Computed values

ordered NaMg0.5Zn0.5P (space group Pna21) was studied in r²SCAN, where its average volume per atom equals 18.9 Å^3/atom. Mg4HgS5 (space group I4/m) was studied in r²SCAN, where its average volume per atom equals 18.5 Å^3/atom. Within r²SCAN+D4, ordered Ga0.5Al0.5Te0.5Se0.5 (space group P63mc) is found to have an average volume per atom of 27.8 Å^3/atom. Ba2AuInO4 (space group P4/mmm) was studied in r²SCAN, where its average volume per atom equals 18.5 Å^3/atom. Nb5C4N (space group P-3m1) was studied in r²SCAN, where its average volume per atom equals 11.1 Å^3/atom. Within r²SCAN, MgAl3Si5 (space group P-43m) is found to have an average volume per atom of 21.1 Å^3/atom. Pa2PbC (space group P63/mmc) was studied in r²SCAN, where its average volume per atom equals 21.6 Å^3/atom. Within GGA-PBEsol, delafossite CuRhO2 is found to have an average volume per atom of 11.5 Å^3/atom. Measurements on it find a volume of 11.71 Å³/atom (diffraction). MoTeO6 (space group R-3) was studied in r²SCAN, where its average volume per atom equals 12.1 Å^3/atom. Within r²SCAN, stannite CuZn2GaSe4 (space group I-42m) is found to have an average volume per atom of 22.3 Å^3/atom. Mo2N (space group R-3m) was studied in rev-vdW-DF2, where its average volume per atom equals 11.9 Å^3/atom. When Mo2N (I41/amd) is measured, the volume is 11.76 Å³/atom (diffraction). In2GeTe (space group I-42d) was studied in HSE06+D3, where its average volume per atom equals 31.2 Å^3/atom. CoRu (space group Pmma) was studied in r²SCAN, where its average volume per atom equals 12.1 Å^3/atom. Within rev-vdW-DF2, ScS2 (space group R3m) is found to have an average volume per atom of 21.9 Å^3/atom. Rb2K2CuCdSnAs (space group Pmma) was studied in r²SCAN, where its average volume per atom equals 35.4 Å^3/atom. Within r²SCAN+rVV10, ordered CuIn0.5Al0.5Se0.5S1.5 (space group P1) is found to have an average volume per atom of 20.3 Å^3/atom. antifluorite Mg2Sn (space group Fm-3m) was studied in r²SCANh, where its average volume per atom equals 25.6 Å^3/atom. As measured, it has a volume of 25.80 Å³/atom (diffraction). Cd2ZnTe3 (space group P42/mmc) was studied in r²SCAN+rVV10, where its average volume per atom equals 40.6 Å^3/atom. Within r²SCAN, Ca2Nd2O3N (space group R-3m) is found to have an average volume per atom of 15.2 Å^3/atom. Tl2PdSe2 (space group Cmc21) was studied in vdW-DF3-opt2, where its average volume per atom equals 26.7 Å^3/atom. HfTi5O6 (space group P-62m) was studied in r²SCAN, where its average volume per atom equals 10.6 Å^3/atom. B2 FeSi was studied in r²SCAN, where its average volume per atom equals 10.1 Å^3/atom. NaLiTe (space group P4/nmm) was studied in HSE06+D3, where its average volume per atom equals 24.9 Å^3/atom. In the lab, NaLiTe (Pnma) shows a volume of 25.07 Å³/atom (diffraction). Zr4N5 (space group C2/m) was studied in GGA-PBEsol, where its average volume per atom equals 12.9 Å^3/atom. Within r²SCAN, Cr3Al2Ge4 (space group I4/mmm) is found to have an average volume per atom of 16.6 Å^3/atom. Fe2Pd (space group I4/mmm) was studied in r²SCAN, where its average volume per atom equals 13.2 Å^3/atom. Within r²SCAN, MoSi2N4 (space group R3m) is found to have an average volume per atom of 10.6 Å^3/atom. Within HSE06+D3, InTe (space group P63/mmc) is found to have an average volume per atom of 33.9 Å^3/atom. Measurements on InTe (Fm-3m) find a volume of 29.22 Å³/atom (diffraction). Ti2SnB (space group P63/mmc) was studied in r²SCAN, where its average volume per atom equals 16.0 Å^3/atom. AcSeS (space group Pnma) was studied in r²SCAN, where its average volume per atom equals 26.9 Å^3/atom. Within HSE, LiInO2 (space group R-3m) is found to have an average volume per atom of 10.9 Å^3/atom. Bi2FeNb3O12 (space group Pc) was studied in r²SCAN+U, where its average volume per atom equals 12.7 Å^3/atom.